formula & symmetry & method & longitudinal sound velocity v$_{l}$ (polycrystalline average) [km/s] & polycrystalline transverse sound velocity [km/s] & elastic Debye temperature [K] & expt. \\
\hline
layered LiCoO2 & R-3m & r2SCAN+U, from the elastic constants & 7.72 & 4.54 & 735 & longitudinal speed of sound = 6.96 km/s (roughly, at 95% of full density, by pulse-echo ultrasound, on a textured polycrystal), transverse speed of sound = 4.09 km/s (roughly, at 95% of full density, by pulse-echo ultrasound, on a textured polycrystal) \\